- Li₂Mn₂GaTe₅ (Cc): r2SCAN volume 30.6 Å³/atom
- RbOsO4 (I41/a): r2SCAN volume 18.9 Å³/atom
- Sn(OH)Br (P-42₁c), no spin: r²SCAN+rVV10 volume 19.2 Å³/atom
- InAl3N4 (Pc): r2SCAN volume 11.5 Å³/atom
- TaSb₇Se₁₃ (R3m), no spin: r²SCAN+rVV10 volume 32.2 Å³/atom
- α-manganese(II) sulfide: r2SCAN volume 17.2 Å³/atom; vs measured: volume = 17.82 Å³/atom (diffraction)
- LuFe₁₀Si₂ (Immm): r2SCAN volume 12.7 Å³/atom
- ZnPtO₂ (P-6m2): r2SCAN volume 11.3 Å³/atom
- CaBiFeO₄ (Pca2₁): r²SCAN+U volume 13.3 Å³/atom
- AuHfTiO₅ (P-1): r²SCAN+U volume 12.3 Å³/atom
- ZnMn₄O₅ (I-4): r²SCAN+U volume 13.0 Å³/atom
- half-Heusler HfOsTe: r²SCAN+rVV10 volume 20.6 Å³/atom